DFT results

[LDA (VWN)] Janus SnSSe, two-dimensional (2D) nanosheet, 1 layer: calculated band gap = 0.78 eV [measured: SnSSe (alloy, P-3m1): band gap 1.59 eV (nanostructure, diffuse reflectance)]